Simulation summary

| Formula | Symmetry | System | Theory | Remark | Volume per atom [Å³/atom] | measured |
|---|---|---|---|---|---|---|
| HfZrO4 | Pc | +0.8% uniaxial strain along [010] | PBEsol | - | 11.1 | - |
| BaCaPd4Sb4 | I4/mmm, No. 139 | - | r2SCAN | - | 24.5 | - |
| BaHgP2Sr | P3m1, No. 156 | - | PET-OMAD-S (machine-learned potential) | - | 28.0 | - |
| Mg5ZnO6 | P2/m | - | MACE-MPA-0 (machine-learned potential) | - | 9.7 | - |
| HfNb2O8Zr | P2, No. 3 | - | PBEsol | - | 12.0 | - |
| CuO6Sn5 | P4mm, No. 99 | - | rev-vdW-DF2 | - | 17.1 | - |
| Co3Fe2Ni | P3m1, No. 156 | +1.5% biaxial strain in the (11-20) plane | PBE | - | 11.5 | - |
| AlGa3N5Tl | R3m, No. 160 | - | PET-MAD-S 1.6+D3(BJ) (machine-learned potential) | - | 12.1 | - |
| CCr9Ga4Sm | I4/mcm, No. 140 | - | PBE | - | 14.0 | - |
| BFeNP | P-6m2, No. 187 | - | LDA | not the ground state | 10.8 | - |
| O4SiTi | P2, No. 3 | - | PBEsol | - | 16.4 | - |
| HfO8Ti3 | Cmmm, No. 65 | +2% uniaxial strain along [100] | GFN1-xTB (tight binding) | - | 9.8 | - |
| ZrTiCu2 | Amm2 | +1.6% biaxial strain in the (100) plane | PBEsol | - | 15.8 | - |
| N2TaTi | P-6, No. 174 | - | MACE-MPA-0 (machine-learned potential) | - | 10.7 | - |
| orthorhombic perovskite BaO3Pb | - | +0.5% uniaxial strain along [100] | PET-OMAD-S (machine-learned potential) | - | 15.8 | unstrained BaO3Pb (Imma): volume 15.44 Å³/atom (diffraction) |
| HgMn2Sn | Pmmm, No. 47 | - | PET-OMat-S (machine-learned potential) | not the ground state | 18.0 | - |
| Ga3InO6 | Cm, No. 8 | at 4.5 GPa | MACE-MPA-0 (machine-learned potential) | - | 11.0 | - |
| Co3S4 | Fd-3m, No. 227 | - | r2SCAN | - | 14.2 | volume 14.84 Å³/atom (diffraction) |
| InLi2Pd | F-43m, No. 216 | +2% uniaxial strain along [111] | PET-OMat-S (machine-learned potential) | - | 16.6 | - |
| C16 RhZr2 | - | - | PET-OMAD-S (machine-learned potential) | - | 19.2 | - |
| monoclinic P2W | - | +2% uniaxial strain along [001] | PBEsol | - | 14.6 | unstrained P2W (C2/m): volume 14.60 Å³/atom (diffraction) |
| B3 AlP | - | - | PBEsol | - | 20.4 | - |
| hcp Y | - | at 3 GPa | MEAM (force field) | - | 31.3 | Y (P63/mmc) at ambient pressure: volume 33.79 Å³/atom (diffraction) |
| natroxalate (CNaO2) | - | - | r2SCAN | - | 11.6 | volume 11.92 Å³/atom (295 K, diffraction) |
| pentlandite Co9S8 | - | -3% uniaxial strain along [001] | PBEsol | - | 13.0 | unstrained Co9S8 (Fm-3m): volume 14.39 Å³/atom (diffraction) |
| Sb2Th | P4/nmm, No. 129 | +1.5% biaxial strain in the (110) plane | r2SCAN | - | 30.5 | unstrained Sb2Th (P4/nmm): volume 28.97 Å³/atom (diffraction) |
| 3C-CSi | - | -1% uniaxial strain along [001] | PET-OMAD-S (machine-learned potential) | - | 10.3 | unstrained CSi (F-43m): volume 10.35 Å³/atom (diffraction) |
| cubic CaO3Ti | Pm-3m, No. 221 | +1% biaxial strain in the (001) plane | rigid-ion Morse (force field) | - | 11.5 | unstrained CaO3Ti (Pnma): volume 11.17 Å³/atom (diffraction) |
| Sn2ZrTiO6 | Pmm2 | +3% uniaxial strain along [001] | PBE | - | 14.7 | - |
| Ni | P6_3/mmc, No. 194 | spins ferromagnetic | PBEsol | - | 10.4 | Ni (Fm-3m): volume 10.94 Å³/atom (293 K, diffraction) |
| AlGaNSb | R3m, No. 160 | - | PBE | - | 19.6 | - |
| OSSn | P4/nmm, No. 129 | - | PBE+D3(BJ) | - | 15.6 | - |